According to r2SCAN, CoO₇Si₂Sr₂ (No. 113) has a total magnetic moment per atom of 0.0 μB/atom. Measurements on CoO7Si2Sr2 (P-421m) find a saturation moment per atom of 0.2917 μB (single crystal, in a saturating field, 2 K, high-field magnetization up to 32 T).
According to r2SCAN, As₂Ni₄Zr (No. 136) has a cell volume per atom of 13 Å3/atom.
At the r2SCAN level, the (10-10) surface of Nb2CAs MAX phase (P63/mmc) (remark: on (10−10), O next to Nb, H to As) shows an E_a(H₂O* dissociation, r2SCAN) of 0.80 eV, a r2SCAN dissociative adsorption energy of H₂O (adjacent fragments) of -0.99 eV and a transition-state energy E_TS for dissociative adsorption of H₂O (r²SCAN) of -0.114 eV.
According to r²SCAN+U, scaled to measurement, CdO₅Sr₄ (No. 87) has a r²SCAN+U emission energy E_em of Mn²⁺ of 2.12 eV.
According to HSE06, ZnInPS (R3m) has a total magnetic moment per atom of 0.0 μB/atom.
According to HSE06, As₈Cd₇MoSb₈Sn₈ (No. 1) has a calculated energy band gap of 0.2 eV.
At the r2SCAN level, Ho₃Te₂ (No. 62) (remark: 4f moments left out) shows a total magnetic moment per atom of 0.0 μB/atom.
According to r2SCAN, Han purple (BaCuSi₂O₆) (No. 142) has an E_f of -2.7 eV atom⁻¹.